compound  symmetry  system  theory  calculated band-gap energy [eV]  lab value
CdHgSTe  P3m1  +0.5% uniaxial strain along [0001]  PBE0  0.52  -
CsTlP2S6  Imm2  +1.2% biaxial strain in the (100) plane  GLLB-SC  3.36  -
Ba2YBiO6  Fm-3m  on the lattice of Ba2YNbO6  WC  2.74  -
GeSc2Se2Te2  Imm2  -  HSE06 hybrid DFT  0.98  -
ordered W0.75Mo0.25Si2  C2/m  at 5 GPa  DFT (PBEsol)  0.00  -
GeSi5  I-4m2  -  DFT (PBE)  0.57  -
Cd8SSeTe6  Pmm2  -0.5% biaxial strain in the (100) plane  DFT (PBE)  0.50  -
intermetallic TiWCo6  P4/mmm  +0.75% biaxial strain in the (001) plane  DFT (PBE)  0.00  -
In2HfSiO7  Cm  -  HSE06@PBE  4.40  -
ordered Sn0.2Si0.8C  P3m1  +0.5% biaxial strain in the (11-20) plane  DFT (PBE)  0.61  -
B1 RbI  -  -  DFT-LDA  3.86  band gap 6.1 eV (rocksalt)
Li2CuAs  Fm-3m  on the lattice of Li2NaAs  HSE06+D3(BJ)  0.00  -
Hf3Si3N8  Pm  -  PBE0@PBE  3.96  -
ordered AlSe0.25S0.75  P3m1  -  HSE06@PBE  2.05  -
PbBr2  P-3m1  -  HSE06@PBE  3.18  PbBr2 (Pnma): band gap 4.1 eV (8 K, two-photon excitation spectroscopy)
LuAl3C3  P63/mmc  on the lattice of ScAl3C3  r²SCAN+rVV10  0.29  -